formula, space group, system, theory, remark, result, experimental value
orthorhombic Nb3GaN, "Cmcm, orthorhombic", -, DFT (r2SCAN), -, θD^el 473.9 K, -
hexagonal Ga2TeSe, "P63mc, hexagonal", "atomically thin sheet, 2-layer-thick film", HSE06+D3, -, ⟨dNN⟩ 2.507 Å; thickness d from the bottommost to the topmost atom 13.30 Å; average spacing between adjacent layers 8.448 Å, -
tetragonal AgCu2I4, "I-4, tetragonal", "neutral copper antisite on the silver site (Cu_Ag), simulation box of 35 atoms", r²SCAN-L, -, N(E) within ~0.4 eV of EF 0.819 states/eV per atom, -
Zr4CoPd, P4/mcc, "neutral Co-on-Pd antisite, 24-atom cell", DFT (r2SCAN), -, average displacement of first-nearest-neighbor atoms away from the defect site -0.068 Å; largest displacement magnitude among host-lattice atoms 0.083 Å, -
orthorhombic BaSnS3, "Pnma, orthorhombic", -, MACE-MPA-0 (machine-learned potential), -, formation energy -1.1 eV per atom, -
1T-PdSe2, -, -, r²SCAN+D3(BJ), -, atomic volume 20 Å³/atom, PdSe2 (Pbca): volume = 21.20 Å³/atom (diffraction)
tetragonal RhSn2, "I4/mcm, tetragonal", "arsenic atom occupying a tin lattice site (As_Sn), site fraction 1/16", DFT-PBEsol, -, N(E) within ~0.4 eV of EF 0.394 states/eV per atom, -
monoclinic Li3LaAt6, "C2, monoclinic", "neutral vacancy on the lithium sublattice (V_Li) (site 2 of 3), 30-site supercell, all Δμ = 0 relative to the elemental phases", DFT (r2SCAN), -, E_f 3.2 eV, -
(101)-oriented tetragonal LaPd4Sn2 surface, "I4/mcm, tetragonal", 11.7-Å-thick slab, DFT (r2SCAN), -, N(E) within ~0.2 eV of EF 0.522 states/eV per atom, -
cubic TaFe, "Pm-3m, cubic", -, DFT (LDA), -, N(E) within ~0.2 eV of EF 0.823 states/eV per atom; mean magnitude of the group velocity on the Fermi surface 4.409 10⁵ m/s; spin polarization near the Fermi level 63.84 %; largest atomic spin magnetic moment 0.936 Bohr magnetons; magnetocrystalline anisotropy energy (positive for an easy axis) 0.000 meV per atom; magnetocrystalline anisotropy energy density (positive for an easy axis) 0.000 MJ/m³, -
trigonal Hf6CN2, "P-31m, trigonal", "neutral interstitial hydrogen (H_i), 27-site supercell, all Δμ = 0 relative to the elemental phases", DFT-PBEsol, -, E_f -1.2 eV, -
rhombohedral Bi2Sb2Te3, "R-3m, rhombohedral", "neutral vacancy on the antimony sublattice (V_Sb), simulation box of 28 atoms", DFT (r2SCAN), -, average displacement of first-nearest-neighbor atoms away from the defect site 0.033 Å; largest displacement magnitude among host-lattice atoms 0.292 Å, -
monoclinic Mg2SnGe2O8, "C2/m, monoclinic", -, hybrid DFT (HSE06), doubtful: the cell and its end members may not have kept one structure, excess enthalpy over a mechanical mixture of C2/m Mg2Ge3O8 and C2/m Mg2Sn3O8 23.95 meV per atom, -
triclinic MoW3Os2Te8, "P1, triclinic", -, DFT (r2SCAN), -, directionally averaged hole effective mass (harmonic mean) 0.601 m0; excess enthalpy over a mechanical mixture of P-1 Mo2OsTe4 and P-1 W2OsTe4 -1.339 meV per atom, -
orthorhombic In3AlPAs3, "Pmm2, orthorhombic", "mercury atom occupying an aluminum lattice site (Hg_Al), site fraction 1/4", PBEsol+D3(BJ), doubtful: it includes the strain energy of another functional's geometry, energy of substitution 1.6 eV, -
CuAl2-type Ta2Ni, -, "germanium atom occupying a nickel lattice site (Ge_Ni), site fraction 1/8", DFT (r2SCAN), -, a 6.206 Å; c 4.865 Å; mean distance between the dopant and its 10 nearest neighbours 2.639 Å; relative change in volume per atom 1.012 %, -
monoclinic BaSrZr2As4O16, "C2/m, monoclinic", -, hybrid DFT (HSE06), -, theoretical electronic band gap 5.6 eV, -
rhombohedral HfNb3O8, "R-3m, rhombohedral", "nitrogen atom occupying an oxygen lattice site (N_O) (site 1 of 4), N doping level: 12.5%", DFT-PBEsol, -, a 3.518 Å; c 34.50 Å; mean distance between the dopant and its 4 nearest neighbours 2.122 Å; relative change in volume per atom 0.736 %, -
Ga4N3P, Pm, "As substituting for N (site 3 of 3), 1 in 12", SevenNet-0+D3(BJ) (machine-learned potential), -, energy of substitution 1.2 eV, -
PtS2, R-3m, "sheet, 3 layers", rev-vdW-DF2, -, directionally averaged hole effective mass (harmonic mean) 0.720 m0, -
(100)-oriented orthorhombic BaSbO2Cl surface, "Cmcm, orthorhombic", 11.6-Å-thick slab, hybrid DFT (HSE06), -, valence band maximum below the vacuum level 5.6 eV, -
(010)-oriented monoclinic LaScNiS3 surface, "P21/m, monoclinic", 5.6-Å-thick slab, hybrid DFT (HSE06), -, theoretical electronic band gap 0.4 eV, -
BaAuIn2Si, I4mm, "(100) surface, 6.9 Å film", hybrid DFT (HSE06), -, work function 3.6 eV, -
tetragonal LaPd2Al4Si, "P4/nmm, tetragonal", "neutral vacancy on the palladium sublattice (V_Pd) (8-fold site), 32-site supercell, all Δμ = 0 relative to the elemental phases", LAK, doubtful: it includes the strain energy of another functional's geometry, E_f 2.9 eV, -
CaAg2In, Fm-3m, -, hybrid DFT (HSE06), -, theoretical electronic band gap 0.0 eV, -
monoclinic Sn5Se4, "P21/c, monoclinic", -, hybrid DFT (HSE06), -, theoretical electronic band gap 0.0 eV, -
(11-20)-oriented rhombohedral Hf2CSn surface, "R3m, rhombohedral", 8.2-Å-thick slab, HSEsol, -, work function 3.8 eV, -
rhombohedral PtTe, "R-3m, rhombohedral", "selenium atom occupying a tellurium lattice site (Se_Te), site fraction 1/26", MVS, -, N(E) within ~0.4 eV of EF 0.416 states/eV per atom, -
monoclinic TaWMo2N4, "C2, monoclinic", "neutral vacancy on the nitrogen sublattice (V_N) (next to 3 Mo, 2 Ta and 1 W), simulation box of 24 atoms", DFT (r2SCAN), -, average displacement of first-nearest-neighbor atoms away from the defect site -0.009 Å; largest displacement magnitude among host-lattice atoms 0.089 Å, -
monoclinic YSeO3F, "P21/c, monoclinic", "phosphorus atom occupying an oxygen lattice site (P_O) (3-fold site), site fraction 1/12", hybrid DFT (HSE06), -, theoretical largest energy gap near the Fermi level 2.077 eV; theoretical electronic gap between occupied and empty levels 2.077 eV; net spin magnetic moment per cell 1 Bohr magnetons, -
NbW2Ge2Si4, I4mm, -, optB86b-vdW, doubtful: it includes the strain energy of another functional's geometry, formation energy -0.3 eV per atom, -
Y6C2PS3, C2/m, "Si substituting for C, 1 in 6", TASK, -, N(E) within ~0.4 eV of EF 0.153 states/eV per atom, -